| Crystal | Space group | Case | Functional | Remark | V/N [Å3/atom] | lab value |
|---|---|---|---|---|---|---|
| Sn2CuSb | #166 | - | DFT-PBEsol | - | 23.2 | - |
| MgCa4Te4S | #71 | - | DFT-PBEsol | - | 28.5 | - |
| GaLa | #11 | - | DFT-PBEsol | - | 26.5 | - |
| Cu2ZnI2Cl2 | Cmm2 | - | MS-B86bl | - | 27.7 | - |
| AtF3 | Cmcm | - | PET-MAD-S 1.6+D3(BJ) (machine-learned potential) | doubtful: it relaxed to a cell whose proportions differ from the given one's by over 8% | 16.6 | - |
| Sc4PdAg | Cmmm | - | hybrid DFT (HSE06) | - | 21.6 | - |
| KO2Cl | #63 | - | PET-MAD-S 1.6 (machine-learned potential) | - | 17.7 | volume = 18.07 Å³/atom (293 K, diffraction) |
| MgCd6Se3Te4 | #160 | - | SevenNet-l3i5+D3(BJ) (machine-learned potential) | - | 31.7 | - |
| Na2TiTeO6 | R3 | - | DFT (r2SCAN) | - | 12.4 | - |
| Mo3W | Pm-3n | - | DFT (LDA) | - | 15.5 | - |
| InBa5 | #123 | +2.4% (100) biaxial strain | hybrid DFT (HSE06) | - | 60.7 | - |
| In2Al2As3Bi | #160 | - | GFN1-xTB (tight binding) | - | 26.8 | - |
| GaV2 | #139 | - | r2SCAN+D3(BJ) | - | 13.4 | - |
| InK3I4 | #139 | +1% uniaxial deformation along [100] | SevenNet-0 (machine-learned potential) | - | 46.9 | - |
| AlReNb6 | #200 | - | DFT-PBEsol | - | 16.9 | - |
| SnGeSi | #156 | - | rVV10 | - | 27.2 | - |
| Sn2Li2AgCsS4 | #8 | - | PBE0 | - | 30.5 | - |
| Sn4PbTe5 | #166 | - | DFT (LDA) | - | 30.7 | - |
| SrYAuSeTe2 | Cmcm | - | r2SCAN+D3(BJ)-ATM | - | 28.2 | - |
| ScLiI4 | #10 | - | rVV10 | - | 34.4 | - |
| Cd4BeMgSe2Te4 | #5 | -1% uniaxial deformation along [010] | DFT-PBEsol | - | 29.4 | - |
| MgSnPAs | R3m | - | DFT-PBEsol | - | 26.2 | - |
| Zr2MoHf3C2N4 | #38 | - | hybrid DFT (HSE06) | - | 11.8 | - |
| ZnInPt2 | #47 | - | HSEsol+SOC | - | 15.5 | - |